Simulation summary

tetragonal Ga7Ir2Sc (space group I4/mmm, no. 139) by r2SCAN meta-GGA → bandwidth of hyperbolic dispersion 0.00 eV, mean imaginary dielectric constant ε₂ due to interband transitions at wavelengths of 800 to 2500 nm 32
monoclinic Hf3Pd4Sc (space group Pm, no. 6) by r2SCAN meta-GGA → product of resistivity and electron mean free path along the least favourable axis 22.6 ×10⁻¹⁶ Ω m²
monoclinic FrS8Y5 (space group C2/m, no. 12) by HSE06 hybrid DFT → calculated direct band gap 3.21 eV, calculated band gap including spin-orbit coupling 3.06 eV, calculated smallest same-k valence-to-conduction gap with SOC 3.20 eV
C17H14ClN3O4 (space group C2/c) by HSE06 hybrid DFT → calculated bandgap 3.75 eV
orthorhombic GeRh2V (space group Cmcm, no. 63) by r²SCAN+SOC → Rh orbital moment for magnetization along the c axis 0.005 μB, V orbital moment for magnetization along the c axis -0.009 μB, orbital magnetic moment of rhodium with spins along the b axis 0.003 μB, orbital magnetic moment of vanadium with spins along the b axis 0.000 μB
hexagonal CdPbYb (space group P-62m, no. 189) by r2SCAN meta-GGA → bulk modulus 48 GPa
Ag2PbO2 (space group C2/c) by r2SCAN meta-GGA → mean atoms-in-molecules (AIM) basin volume for Ag 20.1 Å^3, mean atoms-in-molecules (AIM) basin volume for Pb 23.6 Å^3, mean atoms-in-molecules (AIM) basin volume for O 12.3 Å^3
monoclinic ILuO3Ti (space group C2/m, no. 12) by r²SCAN+rVV10 shifted to the HSE06 gap → refractive index at 30° from [001] at a wavelength of 589 nm 2.11, n (E ∥ b, λ = 589 nm) 2.16, refractive index at 589 nm in a direction 17° from the a axis 2.23
Pd2AuZn6 (space group P-62m) by r2SCAN meta-GGA → 450 nm reflectance 51 %, 550 nm reflectance 65 %, 633 nm reflectance 79 %, 650 nm reflectance 82 %
orthorhombic AsLiMo2O9 (space group Pmmn, no. 59) by r2SCAN meta-GGA → energy offset between the first and second valence bands 0.00 eV
tetragonal F2Ra2Te (space group I4/mmm, no. 139) by r²SCAN+rVV10 → average net Bader charge per Ra atom 1.59 e, average net Bader charge per Te atom -1.43 e, average net Bader charge per F atom -0.88 e
monoclinic As2CrKOSe6 (space group C2, no. 5) by r²SCAN+rVV10 → number of electrons in occupied 4p states per As atom 1.9, centre of gravity of the occupied As 4p states with respect to the top of the valence band -4.73 eV, number of electrons in occupied 2p states per O atom 4.8, centre of gravity of the occupied O 2p states with respect to the top of the valence band -4.73 eV, number of electrons in occupied 4p states per Se atom 4.4, centre of gravity of the occupied Se 4p states with respect to the top of the valence band -2.10 eV
monoclinic As3Na5Si (space group P21/c, no. 14) by r2SCAN meta-GGA → energy offset between the first and second valence bands 0.00 eV
tetragonal CuSn4Sr2Zn3 (space group P-4m2, no. 115) by r2SCAN meta-GGA → optical absorption per unit volume of a small spherical particle in water between 400 and 700 nm 12 μm²/μm³, optical absorption per unit volume of a small spherical particle in water between 700 and 1350 nm 6.2 μm²/μm³
tetragonal InSn2Sr (space group P4/mmm, no. 123) by r2SCAN meta-GGA (remark: metallic, and in good metals electrons carry most of the heat) → Pugh's ratio B/G 2.00, longitudinal sound velocity 3.29 km/s, transverse sound velocity 1.80 km/s, Debye velocity 2.01 km/s, ΘD 194 K, minimum lattice contribution to the thermal conductivity 0.40 W m-1 K-1
MnAu8Ga2 (space group C2/m) by r2SCAN meta-GGA → dNN(Au–Ga) 2.65 Å, dNN(Mn–Au) 2.76 Å
hexagonal AuBaZn (space group P63/mmc, no. 194) by r2SCAN meta-GGA → G-modulus 10.1 GPa, modulus of elasticity in tension 28.2 GPa, Poisson's ratio ν 0.39, crystal density 7.94 g cm⁻³, bulk modulus (K) 41.4 GPa, universal anisotropic index 0.56
orthorhombic AgPd6Zn5 (space group Immm, no. 71) by r2SCAN meta-GGA → real part of the dielectric function at 633 nm -6.1, imaginary permittivity ε″ at 633 nm 13
tetragonal BaGaRh (space group P4/nmm, no. 129) by r²SCAN+rVV10 → Im ε_inter at ħω = 0.5 eV 25, Im ε_inter at ħω = 0.75 eV 42, Im ε_inter at ħω = 1 eV 33, Im ε_inter at ħω = 1.25 eV 23, Im ε_inter at ħω = 1.5 eV 23, Im ε_inter at ħω = 2 eV 15
rhombohedral MgRh8Y3 (space group R3m, no. 160) by r2SCAN meta-GGA → optical absorption per unit volume of a small spherical particle in water between 400 and 700 nm 15 μm²/μm³, optical absorption per unit volume of a small spherical particle in water between 700 and 1350 nm 3.0 μm²/μm³
trigonal PdPtSb2 (space group P-3m1, no. 164) by r2SCAN meta-GGA → cell volume per atom 20.8 Å³/atom
Zr3Ir2PdZnGa2 (space group Amm2) by r2SCAN meta-GGA → absolute value of eQV_zz/h at the zinc nucleus 8.37 MHz, frequency of the uppermost Zn NQR line 2.38 MHz, principal EFG component Vzz at the Ga site 4.12 ×10²¹ V/m², quadrupole asymmetry parameter for gallium 0.61, absolute value of eQV_zz/h at the gallium nucleus 17.0 MHz, frequency of the uppermost Ga NQR line 9.02 MHz
monoclinic Ba2Cu3S6V (space group C2/c, no. 15) by r²SCAN shifted to the HSE06 gap → index of refraction for 589 nm light polarized perpendicular to the bc-plane 2.99, RI at 589 nm (along c) 3.27, n (E ∥ b, λ = 589 nm) 3.35
hexagonal Mn4Sb3Te (space group P-6m2, no. 187) by r2SCAN meta-GGA → unsigned on-site spin magnetic moment (Sb, w/ SOC) 0.14 μB
rhombohedral C6Ca (space group R-3m, no. 166) by r2SCAN meta-GGA → mean atoms-in-molecules (AIM) basin volume for Ca 15.4 Å^3, mean atoms-in-molecules (AIM) basin volume for C 9.5 Å^3
chalcopyrite As2GeZn (space group I-42d, no. 122) by GW (G0W0 from r²SCAN) → calculated direct band gap 1.02 eV, renormalisation factor Z at the valence-band maximum 0.75, QP weight at the CBM 0.76, calculated band gap including spin-orbit coupling 0.95 eV, calculated smallest same-k valence-to-conduction gap with SOC 0.95 eV; vs measured: band gap 1.15 eV, band gap 1.15 eV (chalcopyrite, 300 K)
Ga2SiO4F2 (space group Pnma) by r2SCAN meta-GGA → principal EFG component Vzz at the Ga site -0.96 ×10²¹ V/m², quadrupole asymmetry parameter for gallium 0.66, absolute value of eQV_zz/h at the gallium nucleus 3.98 MHz, frequency of the uppermost Ga NQR line 2.13 MHz, principal EFG component Vzz at the Si site 0.62 ×10²¹ V/m², quadrupole asymmetry parameter for silicon 0.46
Sc6RhCu5 (space group Cmmm) by r2SCAN meta-GGA → optical absorption per unit volume of a small spherical particle in water between 400 and 700 nm 26 μm²/μm³, optical absorption per unit volume of a small spherical particle in water between 700 and 1350 nm 7.9 μm²/μm³
orthorhombic Sc2Zn3 (space group Cmcm, no. 63) by r2SCAN meta-GGA → total magnetic moment per atom 0.00 Bohr magnetons per atom
trigonal F9K3NaPd2 (space group P-3m1, no. 164) by r2SCAN meta-GGA → density of states effective mass for electrons 5.8 m0, CB effective density of states at 300 K 3.5e+20 cm^-3, energy difference from the first conduction band to the next with the same spin 0.59 eV, effective mass of a hole (m*h) 50 m0, valence band DOS mass 16 m0, effective density of states in the valence band at 300 K 1.6e+21 cm^-3
tetragonal Ca4Sr5 (space group I4/mmm, no. 139) by r2SCAN meta-GGA → Ca–Ca nearest-neighbor distance 3.92 Å, Sr–Sr nearest-neighbor distance 4.09 Å
tetragonal CrSiZr (space group P4/nmm, no. 129) by r2SCAN meta-GGA → principal EFG component Vzz at the Zr site -1.41 ×10²¹ V/m², quadrupole asymmetry parameter for zirconium 0.00, absolute value of eQV_zz/h at the zirconium nucleus 6.02 MHz, frequency of the uppermost Zr NQR line 1.80 MHz, principal EFG component Vzz at the Cr site 0.47 ×10²¹ V/m², quadrupole asymmetry parameter for chromium 0.00